r²SCAN gives Mg2SnSiO6 (R3) a V/N of 9.9 A^3/atom. GFN1-xTB (tight binding) predicts that WZ InAs has a V/N of 28.1 A^3/atom. Measurements on InAs (F-43m) find a volume of 27.79 Å³/atom (diffraction). LDA gives Mo2SSe2Te (P3m1) (-1.6% biaxial strain in the (0001) plane) a V/N of 19.3 A^3/atom. PBE predicts that GeZr2SiO8 (Cmm2, no. 35) (60% unlike-species pairs, Cmm2 ordering) has a V/N of 10.9 A^3/atom. EAM (force field) gives W3Mo2 (C2/m, no. 12) (ε_biax = +1.6% in the (001) plane) a V/N of 16.2 A^3/atom. PET-MAD-S 1.6 (machine-learned potential) gives HfSi3C2Ge2 (P3m1, no. 156) a V/N of 14.8 A^3/atom. PBE predicts that Al2PSb (R3m) (+0.5% biaxial strain in the (0001) plane) has a V/N of 25.4 A^3/atom. revPBE gives V2Se5 (I4/mmm) (at 2 GPa) a V/N of 34.4 A^3/atom.